Compound; Symmetry; Case; Method; Remark; Highest Γ-point phonon frequency [cm-1]; lab value
rock-salt GeC; Fm-3m; -3% biaxial strain in the (001) plane; DFT (r2SCAN); without LO-TO splitting; 331; -
TaNb2WSi4; R3m; -; PET-OMAD-S (machine-learned potential); "doubtful: it relaxed to a cell whose proportions differ from the given one's by over 8%; without LO-TO splitting"; 376; -
ZrCo6Ge4Si2; P-6m2; -; PET-OMat-S (machine-learned potential); without LO-TO splitting; 407; -
zinc-blende CdTe; F-43m; -0.5% biaxial strain in the (110) plane; PET-OMAD-S (machine-learned potential); without LO-TO splitting; 145; unstrained CdTe (F-43m): highest zone-centre phonon = 141 cm⁻¹ (Raman scattering)
TiGeO4; Cmmm; same cell size and shape as SnGeO4; MACE-MPA-0 (machine-learned potential); without LO-TO splitting; 688; -
Al3As2Sb; I-4m2; -; DFT (LDA); without LO-TO splitting; 375; -
wurtzite AlSb; P63mc; (11-20) biaxial strain, ε = +1%; DFT (PBEsol); without LO-TO splitting; 313; unstrained AlSb (F-43m): highest zone-centre phonon = 319 cm⁻¹ (infrared reststrahlen reflectivity)
ordered CrW0.5Mo0.5N2; P3m1; -; SevenNet-l3i5 (machine-learned potential); without LO-TO splitting; 728; -
ZrSnS4; P2/m; +2% axial strain along [001] at fixed cross-section; DFT (LDA); without LO-TO splitting; 328; -
KScNb2O6; P4/mmm; -; MACE-MPA-0 (machine-learned potential); without LO-TO splitting; 707; -
Pb3S2Se; I4/mmm; (001) biaxial strain, ε = -0.5%; DFT (PBEsol); without LO-TO splitting; 182; -
CaHfPt2; Amm2; -; PET-OMAD-S (machine-learned potential); without LO-TO splitting; 251; -
Al3P2As; Pmm2; +3.6% shear strain between [001] and [100]; GFN1-xTB (tight binding); without LO-TO splitting; 417; -
TiWC; P3m1; at 5 GPa; DFT (r2SCAN); without LO-TO splitting; 694; -
FeCo3GeSi3; R3; -; PET-OMat-S (machine-learned potential); without LO-TO splitting; 415; -
CoNi4Si10; I4/m; -; GFN1-xTB (tight binding); "doubtful: it relaxed to a cell whose proportions differ from the given one's by over 8%; without LO-TO splitting"; 340; -
MgSc2ZrO6; P4/mmm; -; SevenNet-0+D3(BJ) (machine-learned potential); without LO-TO splitting; 803; -
InScAsCl; R3m; at 4 GPa; rev-vdW-DF2; without LO-TO splitting; 384; -
PtCuSn2; P-3m1; -; PET-OMAD-S (machine-learned potential); without LO-TO splitting; 229; -
ordered AlTe0.25Se0.5S0.25; -; two-dimensional structure; PET-OMAD-S+D3(BJ) (machine-learned potential); without LO-TO splitting; 455; -
PbSnTi2O6; P4/mmm; -; SevenNet-0 (machine-learned potential); without LO-TO splitting; 738; -
ordered InSb0.5As0.5; P-4m2; uniaxially strained by +3% along [001]; WC; without LO-TO splitting; 204; -
LiC; Immm; -; DFT (PBE); without LO-TO splitting; 1882; highest zone-centre phonon = 1872 cm⁻¹ (powder, Raman at room temperature)
Ge2BiGa3S8; C222; -; PET-OMat-S (machine-learned potential); without LO-TO splitting; 332; -